DFT results

Crystal, Symmetry, System, expt., Functional, Volume per atom [Å³ per atom]
La3Mg4Sc, P4/mmm, -, -, HSE06 hybrid DFT, 29.5
C12H12S4, P21/c, -, "volume = 10.66 Å³/atom (296 K, diffraction)", r²SCAN+D3(BJ), 10.0
copper germanide Cu2Ge3, "P63/mmc, no. 194", -, -, DFT (PBEsol), 16.0
SmNiRuGe2, I-4m2, at 4.5 GPa, -, DFT (PBEsol), 16.4
TiSHCl, "R3m, no. 160", +1.6% equibiaxial strain in (0001), -, HSE06+D3, 15.0
zirconium carbide Zr6C, "P-31m, no. 162", -, -, r2SCAN meta-GGA, 21.3
intermetallic TaRh2, "Cmcm, no. 63", -, -, PET-OMat-S (machine-learned potential), 15.3
C14H4S12, P-1, -, "volume = 15.67 Å³/atom (292 K, diffraction)", rVV10, 15.2